Calculated properties

Calculations on TiTa3N4 in R-3m, No. 166 (pressurized to 2 GPa) with DFT-PBE yield a volume of 10 A^3/atom. Calculations on a 2D sheet of BiSbSTe2 (both in-plane lattice constants changed by +1.5%) with HSE06@PBE yield a calculated minimum direct band gap of 1.465 eV. With DFT-PBEsol, we obtain for InGaO3 in R-3, No. 148 (+1.2% equibiaxial strain in (0001)) a volume of 11 A^3/atom. When unstrained InGaO3 (P63/mmc) is measured, the volume is 11.42 Å³/atom (diffraction). With DFT (LDA), we obtain for WReS3Se in Cm, No. 8 a DOS within ~0.4 eV of EF of 0.394 states/eV per atom. Calculations on SnPtS4 in P2/m, No. 10 (+1% equibiaxial strain in (100)) with PET-OMat-S+D3(BJ) (machine-learned potential) (remark: without LO-TO splitting) yield a highest optical phonon frequency at Γ of 332 cm⁻¹. With GFN1-xTB (tight binding), we obtain for B6N5As in Cm, No. 8 (pressurized to 8 GPa) a volume of 7 A^3/atom. Calculations on Ba2V3O9 in P2_1, No. 4 with DFT-r2SCAN yield a net magnetic moment μ of 0.1 Bohr magnetons per atom. With HSE06@PBE, we obtain for Ga2AlAs2Sb in Cm, No. 8 (+1.5% [001]/[010] shear strain) a calculated minimum direct band gap of 0.668 eV. With GW (G₀W₀@PBEsol), we obtain for Al3BN4 in P-43m (+3.6% biaxial strain in the (001) plane) a calculated minimum direct band gap of 4.193 eV. With MACE-MPA-0 (machine-learned potential), we obtain for rutile TiO2 (uniaxial strain ε = -1% along [001]) a lowest zone-center optical phonon frequency (negative if imaginary) of -77.00 cm⁻¹. With DFT (LDA), we obtain for W2ReS6O3 in Cmmm, No. 65 (remark: doubtful: it includes the strain energy of another functional's geometry) an enthalpy of formation of -0.8 eV atom⁻¹. Calculations on MgZnO2 in P3m1 with DFT-PBEsol yield a ΔE relative to C2/m of 5.95 meV per atom.